Computed values

Ga2SnGeTe2 (R3m) | r2SCAN+rVV10 | total magnetic moment per atom 0.00 μ_B/atom
monoclinic NaLi5MgTe4 (C2/c) | optB86b-vdW | theoretical direct band gap 2.65 eV
(010)-oriented orthorhombic Hf7Rh2B11 surface (Cmcm) | RPBE | ΔE_O (RPBE) -0.60 eV | DFT-RPBE OH adsorption energy -0.14 eV | DFT-RPBE adsorption energy of atomic oxygen minus that of OH -0.46 eV
rhombohedral hafnium(IV) fluoride (HfF4) (R3m) | r2SCAN+rVV10 | mass per unit volume 6.88 g/cm^3 | formation energy with respect to competing phases 72 meV per atom | E_coh 6.09 eV/atom [measured: HfF4 (C2/c): density = 7.1 g/cm³, cohesive energy = 5.97 eV per atom (heats of formation)]
monoclinic BiAlS2 (P2/c) | r2SCAN meta-GGA | formation energy -0.88 eV/atom
tetragonal Zr5ZnSb2 (I4/mcm) | r2SCAN meta-GGA | G-modulus 59 GPa | Young's modulus E 152 GPa
Cd2HfO4 (P4122) | r2SCAN meta-GGA | G-modulus 41 GPa | Young's modulus E 112 GPa
(11-2)-oriented monoclinic Pd7Te3 surface (C2/m) | r2SCAN meta-GGA | γ_surf 0.35 J/m2
CrSnNbO6 (P42nm) | HSE06 hybrid DFT | theoretical direct band gap 3.31 eV
tetragonal CdIn2GeN4 (I-4) | HSE06 hybrid DFT | theoretical energy band gap 0.98 eV
(20-1)-oriented monoclinic Cs2Cu2ThS4 surface (C2/m) | r2SCAN meta-GGA | γ_surf 0.29 J/m2
trigonal Hf4Zr15N20 (P-3m1) | r2SCAN meta-GGA | formation energy -1.81 eV/atom
Ga3AsS3 (P2221) | HSE06 hybrid DFT | theoretical direct band gap 2.05 eV
AlPaBr4Cl3F (P1) | r2SCAN meta-GGA | mass per unit volume 3.46 g/cm^3 | formation energy with respect to competing phases 61 meV per atom | E_coh 3.97 eV/atom
Sc37Si30S7 (C2/m) | r2SCAN meta-GGA (remark: the magnetic order is undecided) | total magnetic moment per atom 0.00 μ_B/atom
C54-titanium disilicide | r2SCAN meta-GGA | volume per atom 14.0 Å^3/atom [measured: volume = 14.14 Å³/atom (diffraction)]